DFT results

With MEAM (force field), we obtain for the (110) surface of CoCu2 in I4/mmm (3.5 Å film) a surface energy of 1.51 J/m2.
With GGA-PBEsol, we obtain for ClPPbSn in P2/m a highest zone-centre vibration of the computed cell of 255.8 cm⁻¹.
With r²SCAN, we obtain for Ge₂Sb₂Se₅ in P-3m1 a mean electron effective mass of 0.16 m_e.
With r²SCAN, we obtain for N substituting for O (site 2 of 3) in MoO3-II in P21/m (1 in 24) a net spin moment of the cell of 1 μB and a largest spin moment on one atom of 0.621 μB.
Calculations on ordered Zr₀.₅Ti₀.₅O₂ in Pc with MACE-MPA-0 (machine-learned potential) yield a formation energy of -3.34 eV/atom. In experiments on ZrTiO4 (orthorhombic alpha-PbO2 type, disordered, Pbcn), the formation enthalpy is -2015 kJ/mol (powder, 298 K, oxide-melt solution calorimetry with tabulated oxide enthalpies).
With GGA-PBEsol, we obtain for O₇Sc₃Ta in C222₁ a volume of 11.6 Å³/atom.
Calculations on a (11-20)-oriented ordered AlP₀.₅As₀.₅ surface in R3m (film thickness 5.9 Å) with GGA-PBEsol yield a surface energy of 0.94 J/m2.
With GGA-PBEsol, we obtain for the (110) surface of inverse Heusler Mn2RuSi in F-43m (4.0 Å film) a surface energy of 2.80 J/m2.
Calculations on CNNbTi in C2/m with r²SCAN yield a formation energy of -1.25 eV/atom.
With GFN1-xTB (tight binding), we obtain for ordered AlP₀.₇₅As₀.₂₅ in R3m a volume of 21.4 Å³/atom.
Calculations on a (110)-oriented ordered CsAuBr₁.₅Cl₁.₅ surface in Fmm2 (film thickness 8.0 Å) with PET-OMAD-S (machine-learned potential) yield a surface energy of 0.07 J/m2.
With GGA-PBE, we obtain for Sb substituting for Te in W3MoSe6Te2 in Pmm2 (1 in 4) (remark: doubtful: it includes the strain energy of another functional's geometry) a substitution energy of 1.41 eV.
Calculations on Ag2ZnSiSO3 in Pc with GGA-PBEsol (remark: doubtful) yield a hole mass (harmonic mean over directions) of 1.840 m_e.
Calculations on the (11-20) surface of Ga2BSbAs2 in P3m1 (3.9 Å film) with HSEsol yield a calculated band gap of 1.95 eV.
Calculations on a (001)-oriented AsLaO₃ surface in P2₁/m (film thickness 18.2 Å) with GGA-PBE yield an ionization energy of 5.02 eV.
With GGA-PBE, we obtain for ordered Zn₀.₅Cd₀.₅SnO₃ in Cm a mean electron effective mass of 0.18 m_e.